Ba3AsS [P21/m]
functional: r²SCAN+rVV10
theoretical bandgap energy: 0.00 eV

tetragonal AgCuHgSe₄Sn [No. 82]
functional: GW (G0W0@HSE06)
theoretical bandgap energy: 0.39 eV

CaFe2O4-type CaCo₂O₄
functional: GW (G0W0@r²SCAN)
theoretical bandgap energy: 2.10 eV

tetragonal CuInSe₄Sn [No. 82]
functional: GW (G0W0@r²SCAN)
theoretical bandgap energy: 1.28 eV
experiment: CuInSe4Sn (tetragonal): band gap 0.71 eV

half-Heusler PtSbY, r2SCAN-optimized structure
functional: G0W0@r²SCAN, plus r²SCAN's shift by spin-orbit coupling
theoretical bandgap energy: 0.35 eV
experiment: band gap 0.16 eV (high-temperature resistivity)

tetragonal PbTiO3 [P4mm], on the r2SCAN structure
functional: G0W0@r²SCAN
theoretical bandgap energy: 3.35 eV

Cd₀.₇₅Mn₀.₂₅Se [No. 216], configurationally random alloy
functional: HSE06
theoretical bandgap energy: 1.86 eV

La2Ti2O7 [P21], on the r2SCAN structure
functional: evGW0
theoretical bandgap energy: 5.06 eV
experiment: band gap 3.8 eV (monoclinic perovskite)

trigonal CdO₆PtSb [No. 163]
functional: HSE06
theoretical bandgap energy: 0.39 eV

tetragonal LiO₆ReSr₂ [No. 87]
functional: GW (G0W0@r²SCAN)
theoretical bandgap energy: 3.66 eV

rhombohedral O₆RhSr₃Zn [No. 167]
functional: r²SCAN
theoretical bandgap energy: 0.09 eV

Ti3Mn2RuSi3 [Amm2]
functional: r²SCAN
theoretical bandgap energy: 0.00 eV